DFT results

With Tersoff (force field), we obtain for wurtzite GaN [No. 186] (+1% biaxial strain in the (11-20) plane) an atomic volume of 12 Å^3/atom. Experimentally, unstrained GaN (P63mc) has a volume of 11.52 Å³/atom (diffraction).